According to r2SCAN+rVV10, Ag$_4$Cd$_3$Sn$_2$Se$_9$ (silver cadmium tin selenide) (space group P1) (NM calculation) has a cell volume per atom of 27.7 Å^3/atom. At the HSE06+D3 level, Ga$_2$SbSe$_4$ (space group P4/nnc) shows a cell volume per atom of 24.7 Å^3/atom. At the r²SCAN level, Dy$_2$O$_2$(SO$_4$) (dysprosium oxysulfate) (space group C2/c) shows a cell volume per atom of 11.7 Å^3/atom. At the r²SCAN level, hexagonal lithium tetrahydroborate (space group P6$_3$mc) shows a cell volume per atom of 9.1 Å^3/atom. According to HSE06, DyPaO$_4$ (dysprosium protactinium oxide) (space group P4/mmm) has a cell volume per atom of 12.7 Å^3/atom. As measured, ErFe2B2 (I4/mmm) has a volume of 11.60 Å³/atom (diffraction). According to r²SCAN, ErFe2B2 (space group I4/mmm) has a cell volume per atom of 11.3 Å^3/atom. At the r²SCAN level, zinc-blende BeSe (space group F-43m) shows a cell volume per atom of 17.2 Å^3/atom. At the r2SCAN+rVV10 level, Ga$_4$Se$_3$Te (space group Cm) shows a cell volume per atom of 26.1 Å^3/atom.